When hexagonal vanadium diselenide in P63/mmc is calculated with r2SCAN+rVV10, the formation energy is -0.85 eV per atom. When orthorhombic BaIn4Rh in Cmcm is calculated with r2SCAN, the formation energy is -0.51 eV per atom. When tetragonal F6NaScV in P42nm is calculated with r2SCAN+U, the formation energy is -3.58 eV per atom. When NiPdF5 in P-1 is calculated with r2SCAN+U, the formation energy is -1.76 eV per atom. When cubic IrMnSnTi in F-43m is calculated with r2SCAN, the formation energy is -0.43 eV per atom. We ran r2SCAN on rhombohedral IrLi6O6 in R-3 and found that its formation energy is -1.77 eV per atom. We ran r2SCAN+U on TlUWO6 in Imma and found that its formation energy is -2.48 eV per atom. We ran r2SCAN on orthorhombic Fe14GaV in Cmmm and found that its formation energy is -0.06 eV per atom. When orthorhombic Au3Ba2Bi5 in Ibam is calculated with r2SCAN+rVV10, the formation energy is -0.49 eV per atom. We ran r2SCAN+rVV10 on monoclinic As6Ba3Th2Zr in C2/m and found that its formation energy is -1.49 eV per atom. We ran r2SCAN on trigonal InRh3Sc2 in P-3m1 and found that its formation energy is -0.97 eV per atom. When CuAuS4 in P2/c is calculated with r2SCAN, the formation energy is -0.10 eV per atom. When orthorhombic AlCe in Cmcm is calculated with r2SCAN, the formation energy is -0.40 eV per atom. Experiment gives it a formation enthalpy of -92.01 kJ/mol (powder, 300 K, direct isoperibol calorimetry). We ran r2SCAN on triclinic In2Sc13 in P-1 and found that its formation energy is -0.13 eV per atom. When monoclinic Cu9Ni3Y in C2/m is calculated with r2SCAN, the formation energy is -0.09 eV per atom. We ran r2SCAN+rVV10 on triclinic C14H14CuN4O8 in P-1 and found that its formation energy is -0.42 eV per atom.